rev-vdW-DF2 gives SbCoO2S (Pmm2, no. 25) (remark: not the ground state) a formation energy per atom of -0.61 eV/atom. PBEsol predicts that Ta5SbAs3 (Cm, no. 8) (-1% (001) biaxial strain) has a unit cell dimension a of 13.83 Å, a unit cell dimension b of 3.371 Å, a c-axis lattice parameter of 9.723 Å, a ρ_calc of 12.62 g/cc, a ⟨d_NN⟩ of 2.644 Å and a shortest center-to-vertex distance in the As coordination polyhedron of 2.588 Å. PBEsol predicts that GeTaCSn (P3m1, no. 156) has a density of states within about 0.4 eV of the Fermi energy of 0.477 states/eV per atom. PET-OMat-S+D3(BJ) (machine-learned potential) gives Hf3ZrS5Se3 (Cm) (+0.5% biaxial strain in the (100) plane) a volume per atom of 22.9 Å3/atom. GFN1-xTB (tight binding) gives TiMo3S8 (P-6m2, no. 187) (remark: doubtful: it relaxed to a cell whose proportions differ from the given one's by over 8%) an elastic constant C33 of 80.30 GPa and an elastic constant C44 of 4.89 GPa. PET-MAD-S 1.6 (machine-learned potential) predicts that Ga5AlN6 (Cm, no. 8) (remark: without LO-TO splitting) has a highest-frequency Γ mode without LO–TO splitting of 744 1/cm. Experimentally, AuMg (Pm-3m) has a volume of 17.48 Å³/atom (diffraction). LDA gives AuMg (P6_3/mmc, no. 194) a volume per atom of 19.8 Å3/atom. PBEsol gives Ta2Ni (I4/mcm) (on the lattice of Zr2Ni) a ⟨d_NN⟩ of 2.681 Å and an average nearest-neighbor distance at the 15-coordinate Ta site of 3.118 Å. r2SCAN gives HfNbCr2Mo4 (P4/mmm, no. 123) (uniaxially strained by +1% along [001]) a unit cell dimension a of 4.411 Å, a c-axis lattice parameter of 6.328 Å, a ρ_calc of 10.24 g/cc, a ⟨d_NN⟩ of 2.705 Å, a shortest center-to-vertex distance in the Nb coordination polyhedron of 2.696 Å and a longest Nb bond length in the first coordination shell of 2.696 Å. r2SCAN+rVV10 predicts that TiMoAlC (P-3m1, no. 164) (+3% (0001) biaxial strain) (remark: without LO-TO splitting) has a highest-frequency Γ mode without LO–TO splitting of 613 1/cm. Measurements on ZnS (β, F-43m) find a formation enthalpy of -203 kJ/mol. r2SCAN predicts that rock-salt zinc monosulfide has a formation energy per atom of -0.67 eV/atom. LDA gives a sheet of InS (+1.5% uniaxial strain in its plane, at right angles to a shortest lattice vector) a conduction-band effective mass of 0.22 mₑ. AM05 predicts that KYZr2O6 (P4/mmm, no. 123) has a calculated lowest direct bandgap of 2.958 eV. PBE gives TiNb3Al2C2 (P-3m1, no. 164) (+1% (0001) biaxial strain) a unit cell dimension a of 3.125 Å, a c-axis lattice parameter of 27.65 Å, a ρ_calc of 5.744 g/cc, a ⟨d_NN⟩ of 2.346 Å, a shortest center-to-vertex distance in the Ti coordination polyhedron of 2.129 Å and a longest Ti bond length in the first coordination shell of 2.129 Å. SevenNet-0 (machine-learned potential) predicts that half-Heusler ScPtSb has a frequency of the lowest Γ-point optical mode (negative values denote imaginary frequencies) of 138.0 1/cm. LDA predicts that a sheet of In3GaSe3S (-1.2% biaxial strain in its plane) has a hole effective mass (harmonic mean over directions) of 0.278 mₑ, an energy difference ΔE with respect to the unstrained lattice of 2.577 meV/atom and a mean in-plane stress (σ_xx + σ_yy)/2 (negative in compression) of -1.038 N/m. PBE predicts that Fe6SnAs (P-6m2, no. 187) (ε_biax = -3% in the (0001) plane, all other strains zero) has a density of states within about 0.2 eV of the Fermi energy of 0.709 states/eV per atom, a spin polarization around the Fermi energy of -6.21 %, a max. atomic spin moment m_s of 2.319 μ_B and an average in-plane normal stress (+ tensile, − compressive) of -10.36 GPa. r2SCAN gives cubic Laves phase MgZn2 (ε_biax = -3% in the (001) plane, all other strains zero) (remark: doubtful) an energy difference ΔE with respect to the unstrained lattice of 19.63 meV/atom. r2SCAN gives GeSi4C4Sn (P3m1, no. 156) a density of states within about 0.2 eV of the Fermi energy of 0.118 states/eV per atom. r2SCAN gives SiSn (C2/m, no. 12) a compression modulus of 64 GPa. PBE gives IrPt3Ge2Si2 (Pm, no. 6) a density of states within about 0.2 eV of the Fermi energy of 0.282 states/eV per atom. PBE0 predicts that GeSi7 (Amm2, no. 38) has a calculated lowest direct bandgap of 2.077 eV. PBEsol predicts that half-Heusler ZrCoBi has a formation energy per atom of -0.50 eV/atom. PET-OMat-S (machine-learned potential) predicts that InAuSb2 (P3m1, no. 156) has a Hill-averaged shear modulus G_H of 6.68 GPa, an isotropic Young's modulus in the Voigt–Reuss–Hill (VRH) scheme of 19.05 GPa, an elastic constant C11 of 50.18 GPa, an elastic constant C12 of 39.73 GPa, an elastic constant C13 of 35.12 GPa and an elastic constant C33 of 69.88 GPa.